Calculated properties

(112̄0) rhombohedral sodium cadmium arsenide Na₄CdAs₂ surface (R3̄m), d_slab = 10.2 Å by HSE06 => calculated minimum direct band gap 1.115 eV
tetragonal Na₂AgPO₄ (I4̄2m) by HSE06 => calculated minimum direct band gap 4.437 eV
trigonal InGeS₃ (P3̄1m), nanosheet, N = 4 layers by HSE06+D3 => calculated minimum direct band gap 2.772 eV
Pb2CdSSe2 (I4mm), (100) surface, 8.4 Å film by HSE06 => calculated minimum direct band gap 1.717 eV
(112̄0) trigonal InBP₂ surface (P3m1), d_slab = 5.4 Å by HSE06 => calculated minimum direct band gap 0.785 eV
(100) tetragonal In₂AlPSb₂ surface (I4̄m2), d_slab = 4.4 Å by HSE06 => calculated minimum direct band gap 1.491 eV
(100) monoclinic barium silver indium phosphide BaAgInP₂ surface (C2/m), d_slab = 12.9 Å by HSE12 => calculated minimum direct band gap 1.200 eV
(101̄1) trigonal magnesium zinc nitride MgZn₂N₂ surface (P3̄m1), d_slab = 12.8 Å by HSEsol => calculated minimum direct band gap 1.285 eV
(100) monoclinic Ag₂Al₂SSe₃ surface (C2), d_slab = 10.8 Å by GW (G0W0 from r²SCAN) => calculated minimum direct band gap 3.605 eV
corundum-type In₂O₃ by PBEsol+D3 => calculated minimum direct band gap 1.194 eV; vs experimental value: In2O3 (Ia-3): band gap 2.7 eV
(100) orthorhombic cesium lithium antimonide CsLi₂Sb surface (Pmmn), d_slab = 9.5 Å by HSE06 => calculated minimum direct band gap 1.819 eV
(010) orthorhombic BaO₆Cl₂ surface (Fdd2), d_slab = 6.7 Å by HSE06 => calculated minimum direct band gap 7.087 eV
(001) tetragonal potassium thallium chloride KTlCl₄ surface (I4₁/a), d_slab = 7.5 Å by HSE06 => calculated minimum direct band gap 4.205 eV
(110) tetragonal Mg₂SSe surface (I4̄2d), d_slab = 8.2 Å by HSE06 => calculated minimum direct band gap 4.020 eV
(112̄0) hexagonal magnesium oxide MgO surface (P6₃mc), d_slab = 6.5 Å by vdW-DF => calculated minimum direct band gap 3.114 eV; vs experimental value: bulk MgO (Fm-3m): band gap 7.7 eV (direct, optical)
monoclinic Sb₂SeTe₂ (C2/m), nanosheet, N = 2 layers by LDA => calculated minimum direct band gap 0.444 eV; vs experimental value: bulk Sb2SeTe2 (alloy, R-3m): band gap 0.42 eV (98 K, FTIR)